{"compound": "Pb₃GeO₅", "space_group": "P2₁", "method": "HSE", "theoretical least direct gap [eV]": 3.40, "theoretical band gap with spin-orbit coupling [eV]": 3.14}
{"compound": "ilmenite-type zinc metatitanate", "system": "(0001) face", "method": "RPBE", "adsorption energy of H by RPBE [eV]": 0.93}
{"compound": "lithium indium diselenide", "space_group": "Pna2₁", "system": "(010) face", "method": "r²SCAN", "semilocal electron affinity [eV]": 4.17}
{"compound": "luzonite-type In₀.₂₅Ga₀.₇₅As", "system": "(310) face", "method": "r2SCAN+rVV10", "surface energy [J/m2]": 0.93}
{"compound": "Fe₂MoAl", "space_group": "Fm-3m", "method": "r²SCAN", "root-mean-square Fermi velocity [10⁵ m/s]": 4.11, "plasma frequency along a [eV]": 4.21, "plasma frequency along b [eV]": 4.21, "plasma frequency along c [eV]": 4.21}
{"compound": "AlGe", "space_group": "P2₁/c", "method": "r²SCAN", "density [g/cm³]": 3.93, "energy above competing phases [meV/atom]": 35, "cohesive energy [eV/atom]": 3.70}
{"compound": "lithium nickel oxide", "space_group": "C2/m", "method": "r²SCAN", "remark": "the magnetic order is undecided", "largest atomic moment [μB]": 0.84, "magnetisation [T]": 0.35, "size of the spin polarisation at Fermi level [%]": 100, "lead of parallel spins over the best other order [meV per magnetic atom]": 1}
{"compound": "Zr₂InN", "space_group": "R-3m", "method": "r²SCAN", "shear modulus [GPa]": 77, "Young's modulus [GPa]": 196}
{"compound": "manganese(III) oxychloride", "space_group": "P2₁/m", "method": "r2SCAN+rVV10", "bulk modulus [GPa]": 40}
{"compound": "SrBi2", "space_group": "P21/m", "system": "(10-2) surface", "method": "r²SCAN", "surface energy [J/m2]": 0.38}
{"compound": "KBa₇Sr₈O₁₆", "space_group": "C2/m", "system": "(10-1) face", "method": "r²SCAN", "surface energy [J/m2]": 0.49}
{"compound": "Ni5B2", "space_group": "C2/c", "method": "GGA-PBEsol", "theoretical band gap [eV]": 0.00}
{"compound": "Nd₃Ir", "space_group": "Pnma", "method": "r²SCAN", "density [g/cm³]": 8.69, "energy above competing phases [meV/atom]": 2, "states at Fermi level [per eV per atom]": 1.00}
{"compound": "RaNi₂Zn", "space_group": "Pmma", "method": "r²SCAN", "remark": "the magnetic order is undecided", "largest atomic moment [μB]": 0.13, "magnetisation [T]": 0.02, "size of the spin polarisation at Fermi level [%]": 5, "lead of parallel spins over the best other order [meV per magnetic atom]": 0.0}
{"compound": "Fe₁₅GaGe₄", "space_group": "P4/mmm", "method": "r²SCAN", "formation energy [eV/atom]": -0.09}
{"compound": "iron disilicide", "space_group": "P4/mmm", "system": "single cadmium impurity atom", "method": "r²SCAN", "heat of solution of Cd [eV]": 1.69, "heat of solution of Cd at saturation [eV]": 1.69, "change of volume by one atom of Cd [Å³]": 8.7}
{"compound": "KPN₂", "space_group": "I-42d", "system": "(110) face", "method": "r2SCAN+rVV10", "surface energy [J/m2]": 1.32}
{"compound": "wolframite indium tantalate", "space_group": "P2/c", "method": "an optimally tuned hybrid (PBE-based)", "tuned share of exact exchange at short range [%]": 23.7, "spread of the Wannier function that it's tuned on [Å²]": 1.10}
{"compound": "Zr₅Ge₂Bi₂", "space_group": "Cmce", "method": "r²SCAN", "formation energy [eV/atom]": -0.72}
{"compound": "BaAl₂O(BO₃)₂", "space_group": "R32", "method": "r²SCAN", "electronic permittivity by r2SCAN": 2.40, "experiment": "electronic permittivity = 2.46 (in the basal plane, square of the refractive index at the longest measured wavelength)"}
{"compound": "WNi₈", "space_group": "I4/mmm", "method": "r²SCAN", "bulk modulus [GPa]": 241}
{"compound": "YCu₄Al", "space_group": "Cmmm", "system": "(221) face", "method": "r²SCAN", "work function [eV]": 3.87}
{"compound": "BiPtS", "space_group": "P213", "method": "r²SCAN", "magnetic moment [μB/atom]": 0.00}
{"compound": "Sc₂TiPt₃", "space_group": "Immm", "system": "(112) face", "method": "GGA-PBEsol", "work function [eV]": 4.03}